With the Boltzmann equation for a metal (on r2SCAN's electron-phonon coupling, with PBEsol's spin-orbit correction), we obtain for Ta3W4B2 (Cmmm) (spin-orbit: if heavy) a resistivity due to phonon scattering at room temperature, calculated with the r2SCAN functional and any correction for spin-orbit interaction of 13.61 uOhm cm, a phonon-limited resistivity along the most conductive direction at room temperature of 11.49 uOhm cm, a ρ_max/ρ_min over crystal directions of 1.63, a r2SCAN electron mean free path at room temperature, including any spin-orbit correction of 20.4 nm, an electron Drude lifetime τ_D at room temperature from r2SCAN, with spin–orbit correction if any of 25.1 fs and an electrical resistivity of a square nanowire 8 nm wide at room temperature (r2SCAN, with any SOC correction) of 37.9 uOhm cm. With Boltzmann equation in r2SCAN+rVV10, with Si's mass set to 33, we obtain for zinc blende Ge₀.₅Si₀.₅ (temperature: 300, mass of: Si, mass: 33.0) a Tr(κ_ph)/3 at room temperature from the phonon Boltzmann equation at the r2SCAN level, with one atomic species assigned a different mass of 117.81 W m⁻¹ K⁻¹, a maximum directional κ_L at room temperature from the r2SCAN phonon Boltzmann transport equation with one element's mass modified of 117.81 W m⁻¹ K⁻¹, a r2SCAN BTE phonon thermal conductivity κ_ph in the direction of poorest heat conduction at room temperature, with one element assigned a different mass of 117.81 W m⁻¹ K⁻¹, a ratio of maximum to minimum directional lattice thermal conductivity at room temperature from the Boltzmann transport equation with r2SCAN and an altered atomic mass for one element of 1.00, a κ_lat (avg., isotopically pure, 300 K, r2SCAN-BTE, mass of one element modified) of 157.80 W m⁻¹ K⁻¹ and a r²SCAN BTE mode-averaged phonon linewidth normalized by frequency at room temperature with mass substitution on one element of 0.20 %. Calculations on zinc blende cadmium(II) selenide with r2SCAN+rVV10 yield a heat of formation of -0.7 eV per atom. Measurements on CdSe (P63mc) find a formation enthalpy of -143 kJ/mol, or -0.741 eV/atom (298 K, experimental value quoted from handbooks). With r²SCAN, we obtain for the (301) face of tetragonal ZrNb₈ (I4/mmm) a surface energy σ of 2.1 J m-2. With r²SCAN, we obtain for InN (P42/mnm) a net magnetic moment μ of 0.0 μ_B/atom. Calculations on the (110) face of tetragonal CuBSe₂ (P-4m2) with r²SCAN yield a surface energy σ of 0.2 J m-2. Calculations on tetragonal Cs₂Ir₂AlAs₂Se₂ (P-4m2) with r²SCAN yield a net magnetic moment μ of 0.0 μ_B/atom. Calculations on Hf2Co (I4/mcm) (no spin) with r²SCAN yield a heat of formation of -0.2 eV per atom.